DFT results

PBEsol run on tetragonal ordered Hf0.5Zr0.5O2 [I41/a], under biaxial strain of +4.5% in the (001) plane finished: direction-averaged optical dielectric constant = 5.464, directionally averaged long-wavelength refractive index = 2.338, birefringence (n_e − n_o) = -0.210
PBEsol run on monoclinic Co5Pd2 [C2/m] finished: heat of formation = 0.06 eV per atom
PET-MAD-S 1.6 (machine-learned potential) run on tetragonal Pb2SnTiO6 [I4/m], under biaxial strain of +1% in the (100) plane finished: mean atomic volume = 13.0 Å^3/atom
LDA run on hexagonal ordered GaTe0.5Se0.5 [P-6m2], under biaxial strain of -1.2% in the (0001) plane finished: E_strain = 2.427 meV/atom, mean biaxial stress (tension positive) = -1.267 GPa
PBE+D3(BJ) run on Hf3ZrSe8 [P2/m], +1.5% biaxial strain in the (100) plane finished: longest Se–X distance (X = first-shell neighbor) = 2.696 Å, out-of-plane strain normal to (100) = -0.606 %
r²SCAN run on orthorhombic WRuIr2O8 [Cmmm], under biaxial strain of -1% in the (100) plane finished: DOS near E_F (about ±0.4 eV) = 0.329 states/eV per atom, E_strain = 4.736 meV/atom, mean biaxial stress (tension positive) = -6.754 GPa
PBEsol run on tetragonal GeBiInSe4 [I-4m2] (remark: doubtful) finished: DOS near E_F (about ±0.2 eV) = 0.135 states/eV per atom
PBE run on cubic Li2MnAg2Ge3 [Pn-3m] finished: mean atomic volume = 16.8 Å^3/atom
r²SCAN run on CaTiO3 [P4mm] finished: mean atomic volume = 11.7 Å^3/atom; vs experiment: CaTiO3 (Pnma): volume 11.18 Å³/atom (diffraction)
PBE run on trigonal PdCuAl2 [P-3m1] finished: mean atomic volume = 16.4 Å^3/atom
HSE06 run on wurtzite magnesium monoxide, under biaxial strain of +1.5% in the (11-20) plane finished: calculated lowest direct bandgap = 5.062 eV; vs experiment: unstrained MgO (rocksalt, Fm-3m): band gap 7.67 eV (direct)
mBJ run on rhombohedral gallium monophosphide (GaP) [R-3m], under biaxial strain of -2.4% in the (10-10) plane (remark: doubtful) finished: electron band mass = 0.31 m_e; vs experiment: GaP (F-43m): electron mass 0.25 m_e (n-type, cyclotron mass, B along [100], pulsed-field cyclotron resonance)
PET-OMAD-S (machine-learned potential) run on AuAg9In2 [Cmmm], +1.2% biaxial strain in the (001) plane finished: mean atomic volume = 17.5 Å^3/atom
mBJ run on trigonal MgCdHgSe3 [P3m1] finished: hole conductivity effective mass (directional harmonic mean) = 0.342 m_e
PBEsol run on tetragonal PtNiGa2 [P4/mmm], under biaxial strain of -1.2% in the (001) plane finished: DOS near E_F (about ±0.2 eV) = 0.457 states/eV per atom, E_strain = 0.384 meV/atom, mean biaxial stress (tension positive) = -0.322 GPa
PBEsol run on cubic Na3AgO [Pm-3m], under biaxial strain of -1.6% in the (001) plane finished: crystallographic density D_x = 3.361 g/cm³, ⟨d_NN⟩ = 2.464 Å, d_min(O–first shell) = 2.265 Å, longest O–X distance (X = first-shell neighbor) = 2.322 Å, out-of-plane strain normal to (001) = 0.882 %